formula	symmetry	system	measured	theory	remark	result
GeSi2N4	Pm	[100] axis strained uniaxially by -1.6%	-	PET-MAD-S 1.6 (machine-learned potential)	-	volume 10.9 Å³ per atom
Sb4Se3Te3	-	sheet, +2.25% uniaxial strain along a shortest lattice vector	-	LAK	-	ionization potential 5.28 eV
WP	P-6m2	-	-	DFT-PBEsol	-	bulk modulus 259 GPa
In3GaAs3Sb	Amm2	-	-	MACE-MPA-0 (machine-learned potential)	-	bulk modulus 47 GPa
Nb2AlC MAX phase	P63/mmc	-	-	r2SCAN+rVV10	-	density of states within about 0.2 eV of the Fermi level 0.369 states/eV per atom
CuGaAsCl	I212121	at a pressure of 4 GPa	-	DFT-PBE	-	volume 21.2 Å³ per atom
MgCd2ZnO4	P3m1	-	-	r2SCAN+D3(BJ)	doubtful: it includes the strain energy of another functional's geometry	energy of formation -1.66 eV per atom
PtGe2	Cmce	-	PtGe2 (Pnnm): band gap 0 eV (metallic, no gap)	revTPSS	-	calculated band gap 0.00 eV
Sr2NCl	R-3m	ε_biax = -4.5% in the (0001) plane	-	DFT-PBE	-	energy relative to the unstrained cell 35.78 meV/atom; mean in-plane stress, positive in tension -5.597 GPa
TiTaCo6	P4/mmm	-	-	PW91	-	calculated band gap 0.00 eV
B2 ErZn	Pm-3m	[110] axis strained uniaxially by +1%	-	DFT-PBE	-	density of states within about 0.2 eV of the Fermi level 7.986 states/eV per atom; mean Fermi velocity 0.468 10⁵ m/s; spin polarisation near the Fermi level -92.23 %; largest spin moment on one atom 2.403 μB
Sn2InN	P63/mmc	-	-	MACE-MPA-0 (machine-learned potential)	-	lowest optical phonon at the zone centre (negative if imaginary) -190.3 cm⁻¹
Eu2Au12As6P	P-3	-	-	PBE+U	-	energy of formation -0.18 eV per atom
Ni3PtSi4	Pm	+2.25% shear strain between [100] and [010]	-	DFT (LDA)	-	density of states within about 0.2 eV of the Fermi level 0.306 states/eV per atom
AgBi2S3Br	P21/m	[100] axis strained uniaxially by -2.4%	-	MS2	-	calculated band gap 0.80 eV
K3NaCr2O8	P-3m1	+3% uniaxial strain along [0001]	unstrained K3NaCr2O8 (P-3m1): highest zone-centre phonon 943.5 cm⁻¹ (powder, 297 K, infrared absorption)	DFT-PBEsol	without LO-TO splitting	top optical phonon 977 cm⁻¹
CdHgSe2	P-4m2	-	-	DFT (LDA)	without LO-TO splitting	top optical phonon 196 cm⁻¹
NiP2TiSe6	C2	-	-	vdW-DF-C09	-	volume 22.2 Å³ per atom
Cu2GaAlO4	P-3m1	+2.4% biaxial strain in the (0001) plane	-	SevenNet-l3i5 (machine-learned potential)	-	energy relative to the unstrained cell 10.15 meV/atom; mean in-plane stress, positive in tension 6.046 GPa
GeS	-	2D form	-	CHGNet 0.3.0 (machine-learned potential)	without LO-TO splitting	top optical phonon 231 cm⁻¹
LiH	Fm-3m	-	volume 8.45 Å³/atom (diffraction)	DFT-PBE	-	volume 8.1 Å³ per atom
MnFe7	P2/m	+3% biaxial strain in the (001) plane, other dimensions held	-	DFT (LDA)	-	net moment 2.04 μB per atom
YHo3N4	Pm-3m	-	-	HSE06+D3(BJ)	-	largest spin moment on one atom 3.973 μB
Zr2Br3Cl5	P1	ε_biax = +1% in the (001) plane	-	DFT-r2SCAN	-	calculated smallest direct gap 3.480 eV